Within GGA-PBE, CaCo$_{2}$Ag$_{3}$ (P6/mmm) is found to have a volume of 18.4 Å³ per atom.

cubic strontium stannate was studied in DFT-LDA, where its volume equals 13.2 Å³ per atom. Measurements on SrSnO3 (Pnma) find a volume of 13.13 Å³/atom (diffraction).

Within GGA-PBEsol, CrW2NbC4 (Pmm2) is found to have a volume of 10.1 Å³ per atom.

TiWRu$_{2}$ (P4/mmm) was studied in r²SCAN, where its volume equals 14.6 Å³ per atom.

Within PET-OMat-S (machine-learned potential), NbSiC2 (P3m1) (+2.4% biaxial strain in the (11-20) plane) is found to have a volume of 12.9 Å³ per atom.

Within PET-OMat-S (machine-learned potential), SiTiN (Pmn2$_{1}$) is found to have a volume of 12.3 Å³ per atom.

Within GGA-PBE, ordered In$_{0.5}$Al$_{0.5}$N (R$\bar{3}$m) is found to have a volume of 10.7 Å³ per atom.

Within DFT-LDA, FeCoB (Ima2) (-1.5% biaxial strain in the (001) plane) is found to have a volume of 8.2 Å³ per atom.

Within MACE-MPA-0 (machine-learned potential), TaGaP (P$\bar{6}$2m) (+1% uniaxial strain along [0001]) is found to have a volume of 15.9 Å³ per atom.

Within GGA-PBEsol, Ti6BSi2 (P-62m) (+0.8% biaxial strain in the (0001) plane) is found to have a volume of 14.4 Å³ per atom. As measured, unstrained Ti6BSi2 (P-62m) has a volume of 14.86 Å³/atom (diffraction).

Within GGA-PBE, tungsten diphosphide (WP$_{2}$) (C2/m) (+3% uniaxial strain along [001]) is found to have a volume of 15.0 Å³ per atom. Measurements on unstrained WP2 (C2/m) find a volume of 14.60 Å³/atom (diffraction).

Within GGA-PBE, AuCu3-type LaPb$_{3}$ is found to have a volume of 30.8 Å³ per atom. In the lab, it shows a volume of 30.16 Å³/atom (diffraction).

yttrium monochloride (YCl) (P$\bar{3}$m1) was studied in rVV10, where its volume equals 27.8 Å³ per atom.

Sn$_{2}$Si$_{6}$C$_{7}$Ge (P3m1) was studied in GGA-PBEsol, where its volume equals 12.7 Å³ per atom.

Within GGA-PBEsol, Nb (Im-3m) (+0.75% biaxial strain in the (001) plane) is found to have a volume of 17.6 Å³ per atom. In the lab, unstrained Nb (Im-3m) shows a volume of 17.98 Å³/atom (diffraction).

Ge$_{7}$SeTe$_{6}$ (R3) was studied in GGA-PBEsol, where its volume equals 25.5 Å³ per atom.

Sn3O (R-3c) was studied in GGA-PBE, where its volume equals 22.8 Å³ per atom.

Within GGA-PBE, Ti$_{4}$Nb$_{4}$C$_{5}$ (Cm) (+3.6% biaxial strain in the (001) plane) is found to have a volume of 13.4 Å³ per atom.

Within PET-MAD-S 1.6 (machine-learned potential), ordered In$_{0.5}$Ga$_{0.5}$N (P3m1) (-1.2% uniaxial strain along [1-100]) is found to have a volume of 13.4 Å³ per atom.

ordered Sn$_{0.875}$Si$_{0.125}$ (P$\bar{4}$3m) was studied in GGA-PBE, where its volume equals 34.2 Å³ per atom.

Within GGA-PBE, MgP$_{2}$W$_{2}$O$_{10}$ (P1) is found to have a volume of 12.8 Å³ per atom.

Within GGA-PBEsol, rock-salt titanium mononitride (Fm$\bar{3}$m) (+0.75% biaxial strain in the (001) plane) is found to have a volume of 9.4 Å³ per atom. Experiment gives unstrained TiN (Fm-3m) a volume of 9.51 Å³/atom (diffraction).

ordered Hf$_{0.5}$Zr$_{0.5}$NbO$_{4}$ (Amm2) was studied in PET-MAD-S 1.6 (machine-learned potential), where its volume equals 10.8 Å³ per atom.

CuPt-ordered GaAs$_{0.5}$Sb$_{0.5}$ (R3m) was studied in GGA-PBEsol, where its volume equals 25.6 Å³ per atom.